{"formula": "Pd8TeS", "sg": "P-4, #81", "xc": "HSE12", "calculated band gap [eV]": 0.00}
{"formula": "Ca2Mg3Pd", "sg": "R-3m, #166", "xc": "HSE12s", "calculated band gap [eV]": 0.00}
{"formula": "RbCaH2F", "sg": "P4/mmm, #123", "case": "uniaxial strain ∥ [100]: -0.8%", "xc": "DSH", "calculated band gap [eV]": 6.15}
{"formula": "Sc2InY2N5", "sg": "I4mm", "xc": "hybrid DFT (HSE06)", "calculated band gap [eV]": 1.28}
{"formula": "zinc oxide", "sg": "P42/mnm, #136", "case": "uniaxial strain ∥ [001]: +1.6%", "xc": "evGW0@r2SCAN", "calculated band gap [eV]": 2.77, "expt.": "unstrained ZnO (P63mc): band gap 3.37 eV (300 K)"}
{"formula": "PdPt2Cu", "sg": "P4/mmm", "xc": "optPBE-vdW", "calculated band gap [eV]": 0.00}
{"formula": "TeICl", "sg": "P1, #1", "xc": "optPBE-vdW", "calculated band gap [eV]": 0.87}
{"formula": "Cu2GaAlSe4", "sg": "I-4", "case": "+1.8% shear strain between [110] and [001]", "xc": "DD-r2SCANH", "calculated band gap [eV]": 1.81, "expt.": "unstrained CuAl0.5Ga0.5Se2 (alloy): band gap 2.21 eV (single crystal, 10 K, from A exciton series, wavelength-modulated reflectivity)"}
{"formula": "La2PSb", "sg": "R-3m, #166", "xc": "rev-vdW-DF2", "calculated band gap [eV]": 0.00}
{"formula": "La2Sb", "sg": "P4/nmm, #129", "xc": "DFT (PBEsol)", "calculated band gap [eV]": 0.00, "expt.": "La2Sb (I4/mmm): band gap 0 eV (a metal, no gap)"}
{"formula": "CsLuScF7", "sg": "Amm2, #38", "xc": "DD-RSH-CAM", "calculated band gap [eV]": 12.63}
{"formula": "LaScNi2Ga2", "sg": "P-3m1, #164", "xc": "DFT (r2SCAN)", "calculated band gap [eV]": 0.00}
{"formula": "InZn", "sg": "Pmmn, #59", "xc": "hybrid DFT (HSE06)", "calculated band gap [eV]": 0.00}
{"formula": "TiNbSi", "sg": "P4/nmm", "xc": "MVS", "calculated band gap [eV]": 0.00}
{"formula": "Ga3AlN3As", "sg": "P3m1, #156", "case": "+3.6% [1-100]/[11-20] shear strain", "xc": "hybrid DFT (HSE06)", "calculated band gap [eV]": 0.00}
{"formula": "YGa4AlN6", "sg": "P3m1, #156", "xc": "hybrid DFT (HSE06)", "calculated band gap [eV]": 3.08}
{"formula": "Mo2RuCu", "sg": "Cmmm, #65", "case": "using the Ta2RuCu cell parameters", "xc": "hybrid DFT (HSE06)", "calculated band gap [eV]": 0.00}
{"formula": "SnSiS4", "sg": "I-4, #82", "case": "using the GeSiS4 cell parameters", "xc": "revPBE0", "calculated band gap [eV]": 4.00}
{"formula": "Ba2TlIO6", "sg": "R3, #146", "case": "using the Sr2TlIO6 cell parameters", "xc": "evGW0@PBEsol", "calculated band gap [eV]": 3.21}
{"formula": "Sc3GaN4", "sg": "C2/m, #12", "xc": "hybrid DFT (HSE06)", "calculated band gap [eV]": 1.65}
{"formula": "LaRh2Zn2B", "sg": "P4/mmm, #123", "xc": "HSE12s", "calculated band gap [eV]": 0.00}
{"formula": "TaZn7", "sg": "Fm-3m, #225", "xc": "DFT (LDA)", "calculated band gap [eV]": 0.00}
{"formula": "VMo2TaS8", "sg": "Pmm2, #25", "case": "+1.5% [010]/[100] shear strain", "xc": "HSE06+D3(BJ)", "calculated band gap [eV]": 0.00}
{"formula": "Cs2Bi2O5", "sg": "P1", "case": "-2.25% uniaxial strain along [100], other dimensions held", "xc": "evGW0@r2SCAN", "calculated band gap [eV]": 3.78}
{"formula": "CsRbSn2Br6", "sg": "R32, #155", "xc": "GW (G0W0 from PBEsol)", "calculated band gap [eV]": 1.61}
{"formula": "Zr2TiAuN", "sg": "P4/mmm, #123", "xc": "WC", "calculated band gap [eV]": 0.00}
{"formula": "Al5InAs6", "sg": "P-31m, #162", "case": "uniaxial strain ∥ [1-100]: -1%", "xc": "HSE03", "calculated band gap [eV]": 0.00}
{"formula": "GaAlPSb", "sg": "Pmm2, #25", "xc": "hybrid DFT (HSE06)", "calculated band gap [eV]": 0.98}
{"formula": "Cu2InGaSe4", "sg": "I-4, #82", "xc": "hybrid DFT (HSE06)", "calculated band gap [eV]": 1.10}
{"formula": "Cu2CoI4", "sg": "I-42m, #121", "xc": "WC", "calculated band gap [eV]": 0.41}
{"formula": "PdSe2Br2Cl4", "sg": "P-1, #2", "case": "at p = 6 GPa", "xc": "rVV10", "remark": "doubtful: the cells may differ in a second way, such as a distortion that only some of them made, so their differences needn't come from the stated change", "calculated band gap [eV]": 0.93}
{"formula": "scheelite-type SrMoO4", "sg": "I41/a", "xc": "vdW-DF2", "calculated band gap [eV]": 3.77}